First-principles data

## ZrTiSi4 (C2/m)
HSE06 results
mean atomic volume: 15 Å^3/atom

## In2Ga2As3Sb (Cmm2, no. 35)
PBEsol results
mean atomic volume: 27 Å^3/atom

## C49 titanium disilicide (Cmcm, no. 63), +3% uniaxial strain along [001]
r2SCAN results
mean atomic volume: 14 Å^3/atom
experimental value: unstrained TiSi2 (Fddd): volume = 14.14 Å³/atom (diffraction)

## wurtzite SiGe, -2.4% biaxial strain in the (0001) plane
Tersoff (force field) results
mean atomic volume: 20 Å^3/atom

## CaPd3Au2 (Cmmm, no. 65)
HSE06 results
mean atomic volume: 19 Å^3/atom

## KNaZrCl6 (I-4, no. 82)
PBEsol results
mean atomic volume: 27 Å^3/atom

## CaCd2In (Fm-3m, no. 225)
PET-OMAD-S (machine-learned potential) results
mean atomic volume: 23 Å^3/atom

## Cu2HgBrCl2I (P1, no. 1)
GFN1-xTB (tight binding) results
mean atomic volume: 28 Å^3/atom